DFT results

GGA-PBE run on CdPbTe₂(11-20) slab (R-3m), 6.6 Å slab (remark: doubtful: it includes the strain energy of another functional's geometry) finished: γ_surf = 0.31 J m-2
GGA-PBEsol run on Ni₂O₈SiTiZn₂ (Imm2) finished: mean atomic volume = 9.9 A^3/atom
GGA-PBEsol run on Cl₄K₂Pd (P4/mmm), neutral missing Cl atom (VCl), supercell of 28 atoms finished: total spin magnetic moment of the cell = 1 μ_B, largest local spin magnetic moment μ_spin = 0.506 μ_B
HSEsol run on GeO₄Si(100) slab (P2₁), 4.4 Å slab finished: ionization potential (IP) = 9.74 eV
SevenNet-0+D3(BJ) (machine-learned potential) run on MgN₂Sn(11-20) slab (P3m1), 5.2 Å slab finished: γ_surf = 1.53 J m-2
GGA-PBE run on B₅CLa (P4mm), N substitutional on C (NC), 1 out of 4 (remark: doubtful) finished: ΔE_sub = 1.45 eV
r²SCAN run on MgN₄Sr₄Zn (Cmmm), neutral missing N atom (VN) (next to 1 Mg), 30-atom cell, μi = μi(pure element) finished: defect formation enthalpy ΔHf = 1.78 eV
vdW-DF-cx run on Sr2CuWO6 (I4/m) (remark: doubtful) finished: mean atomic volume = 12.4 A^3/atom; vs lab value: volume 12.32 Å³/atom (diffraction)
GGA-PBE run on InGa4As5 (R3m), (11-20) surface, 4.1 Å film finished: E_vac − E_CBM = 3.70 eV
MACE-MPA-0 (machine-learned potential) run on GaAlN2 (R-3m), (11-20) surface, 5.9 Å film finished: γ_surf = 1.79 J m-2
PET-OMAD-S (machine-learned potential) run on CGeSi₉Sn (Cm) finished: mean atomic volume = 19.3 A^3/atom
PET-OMAD-S (machine-learned potential) run on AuGe₄K₃(100) slab (Pmmn), 6.6 Å slab finished: γ_surf = 0.28 J m-2